DFT (PBE) predicts that ordered Al0.25In0.25Ga0.5Sb0.25As0.75 (R3m) (1/1 superlattice) has a cell volume per atom of 26.7 A^3/atom.

MS2 predicts that AlSb (F-43m) has a cell volume per atom of 29.3 A^3/atom. In the lab, it shows a volume of 28.86 Å³/atom (diffraction).

DFT (PBEsol) predicts that ordered Sn0.125Ge0.125Si0.75 (P3m1) (2/2 superlattice) has a cell volume per atom of 21.9 A^3/atom.

PET-MAD-S 1.6 (machine-learned potential) gives ordered GaSb0.5As0.5 (Pmn21) (4/4 superlattice) a cell volume per atom of 25.8 A^3/atom.

PET-OMAD-S (machine-learned potential) predicts that ordered Ba0.5Sr0.5TiO3 (Fm-3m) (1/1 superlattice) has a cell volume per atom of 12.2 A^3/atom.

Stillinger-Weber (force field) gives ordered ZnSe0.5Te0.5 (P3m1) a cell volume per atom of 25.6 A^3/atom.

DFT (PBEsol) predicts that MnCoPt3Ni3 intermetallic (Pmm2) (1/1 superlattice) has a cell volume per atom of 12.6 A^3/atom.

DFT (PBEsol) predicts that ordered CsSn0.5Ge0.5Br3 (P4/mmm) (2/2 superlattice) (remark: doubtful: differences from other cells or methods may come from unequal k-meshes, smearings or other settings) has a cell volume per atom of 35.8 A^3/atom.